Simulation summary

| compound | symmetry | case | functional | remark | result | experiment |
|---|---|---|---|---|---|---|
| Sr-Ca-Cu-Ga compound SrCaCuGa | No. 160 | - | MS-B86bl | doubtful: it includes the strain energy of another functional's geometry | formation energy per atom -0.25 eV atom⁻¹ | - |
| potassium sodium tantalum oxide (KNaTa$_{2}$O$_{6}$) | No. 225 | -4.5% biaxial strain in the (001) plane | PBEsol | - | wavenumber of the lowest-lying optical phonon at the Brillouin zone centre (negative if imaginary) -241.2 cm⁻¹ | - |
| Ba1 O6 Te1 W1 | No. 143 | - | r2SCAN | - | static ε$_{r}$ 26.4 | - |
| sodium indium selenide (NaInSe$_{2}$) | No. 5 | - | r2SCAN | - | volume 26.5 Å³ per atom | NaInSe2 (R-3m): volume 23.79 Å³/atom (diffraction) |
| Sc2N | R-3m | - | SCAN+rVV10 | - | density of states N(E) averaged over approximately E$_{F}$ ± 0.2 eV 0.744 states/eV per atom | - |
| Ti-Mo compound Ti$_{5}$Mo$_{3}$ | No. 25 | - | PBEsol | - | density of states N(E) averaged over approximately E$_{F}$ ± 0.2 eV 1.504 states/eV per atom | - |
| yttrium platinum borocarbide (YPt$_{2}$B$_{2}$C) | No. 139 | - | PBEsol | - | volume 12.6 Å³ per atom | - |
| Ti5Co | P4/mmm | - | PBEsol+SOC | - | total magnetic moment per atom 0.03 μ_B/atom | - |
| Gd-Sn-Al compound GdSnAl$_{3}$ | No. 107 | - | LDA+U | - | total magnetic moment per atom 1.46 μ_B/atom | - |
| sodium silver fluoride (NaAgF$_{2}$) | No. 11 | - | r2SCAN | - | formation energy per atom -2.05 eV atom⁻¹ | - |
| stannite-type CuMn$_{2}$InSe$_{4}$ | - | -2.25% biaxial strain in the (001) plane, other dimensions held | HSE06 | - | wavenumber of the lowest-lying optical phonon at the Brillouin zone centre (negative if imaginary) 53.22 cm⁻¹ | - |
| potassium mercury tin selenide (K$_{2}$HgSnSe$_{4}$) | No. 121 | +1.5% biaxial strain in the (001) plane | r²SCAN+rVV10 | - | volume 28.9 Å³ per atom | unstrained K2HgSnSe4 (I-42m): volume 28.27 Å³/atom (diffraction) |
| Ga4AlN5 | I-4m2 | at 2 GPa | r2SCAN | - | volume 11.1 Å³ per atom | - |
| Be6 O1 S5 | No. 157 | - | HSE06+BSE | - | 589 nm refractive index with excitonic contributions included 2.426 | - |
| magnesium selenide (MgSe) | No. 160 | +1.6% uniaxial strain along [1-100] | PBEsol | - | energy relative to the unstrained structure 0.859 meV/atom; σ (uniaxial, tension positive) 0.683 GPa | - |
| Mn-In-Al compound MnInAl$_{2}$ | No. 139 | - | r2SCAN | without LO-TO splitting | highest Γ-point phonon frequency 270 cm⁻¹ | - |
| Cd1 Hg1 S3 Se1 Zn2 | No. 6 | +2.4% biaxial strain in the (001) plane | PET-OMAD-S (machine-learned potential) | - | wavenumber of the lowest-lying optical phonon at the Brillouin zone centre (negative if imaginary) 30.35 cm⁻¹ | - |
| Ti-Cu-Ga-Al compound TiCuGaAl | No. 47 | - | r2SCAN | - | formation energy per atom -0.42 eV atom⁻¹ | - |
| Ti-V-Mo-Ru compound TiVMoRu | No. 216 | - | M06-SX | - | theoretical E$_{g}$ 0.00 eV | - |
| As1 Ca4 Cl1 S1 Se1 | No. 119 | -1% uniaxial strain along [100] | HSE06 | - | theoretical direct band gap 2.248 eV | - |
| strontium orthostannate (Sr$_{2}$SnO$_{4}$) | No. 64 | at 5 GPa | PBEsol | without LO-TO splitting | highest Γ-point phonon frequency 782 cm⁻¹ | - |
| potassium thiotellurite (K$_{2}$TeS$_{3}$) | No. 9 | - | r2SCAN | - | wavenumber of the lowest-lying optical phonon at the Brillouin zone centre (negative if imaginary) 47.52 cm⁻¹; relative permittivity ε$_{r}$ (electronic contribution, averaged over directions) 3.655; long-wavelength index of refraction (isotropic average) 1.912 | - |
| Ti-W-Pt compound TiWPt$_{6}$ | No. 187 | - | r2SCAN | - | ρ$_{calc}$ 19.18 g/cm3; average nearest-neighbour interatomic distance 2.727 Å; length of lattice vector a 5.525 Å; unit-cell parameter c 4.593 Å; mean distance d$_{avg}$ of the 12 nearest atoms from the Ti site 2.775 Å | - |
| potassium palladium selenide (K$_{2}$PdSe$_{2}$) | No. 71 | - | GW (G0W0@PBE) | - | theoretical E$_{g}$ 2.02 eV | - |
| Ca3Nb2O8 | R-3m | - | HSE06 | - | volume 14.5 Å³ per atom | - |
| calcium zinc oxide (CaZnO$_{2}$) | No. 62 | - | LDA | doubtful | m$_{h}$* (harmonic average over directions) 1.299 m_e | - |
| C2 Co1 N2 S2 | No. 12 | at 1.5 GPa | LDA | - | total magnetic moment per atom 0.12 μ_B/atom | - |
| Sr-Cu-Au-Bi compound Sr$_{6}$Cu$_{2}$AuBi$_{3}$ | No. 71 | - | PET-MAD-S 1.6 (machine-learned potential) | - | bulk elastic modulus 30 GPa | - |
| potassium tin magnesium telluride (K$_{2}$SnMg$_{2}$Te$_{4}$) | No. 12 | - | PBEsol | - | electron band mass 0.44 m_e | - |
| SrScZn4 | Pmmm | - | SOGGA11 | - | formation energy per atom -0.22 eV atom⁻¹ | - |
| As1 H1 Sr1 | No. 160 | - | r2SCAN | - | theoretical E$_{g}$ 0.99 eV | - |
| In2Ga2PAs3 | R3m | at 2 GPa | HSEsol | - | theoretical direct band gap 0.626 eV | - |